Benchmark for BaZnBi2 (I4/mmm)

Lattice constant a
- calculated, DFT (r2SCAN): 4.635 Å
- measured: 4.855 Å (tetragonal, SrMnBi2-type, powder X-ray diffraction)
- measured: 4.86 Å (X-ray diffraction)

Lattice constant c
- calculated, DFT (r2SCAN): 24.13 Å
- measured: 21.98 Å (SrZnBi2 type, single crystal, X-ray diffraction)
- measured: 21.99 Å (X-ray diffraction)
- measured: 21.983 Å (tetragonal, SrMnBi2-type, powder X-ray diffraction)

Density
- calculated, r2SCAN+rVV10: 8.15 g/cm³
- calculated, DFT (r2SCAN): 7.95 g/cm³
- calculated, DFT (PBEsol): 8.39 g/cm³
- measured: 7.98 g/cm³ (SrZnBi2 type, single crystal, X-ray density, X-ray diffraction)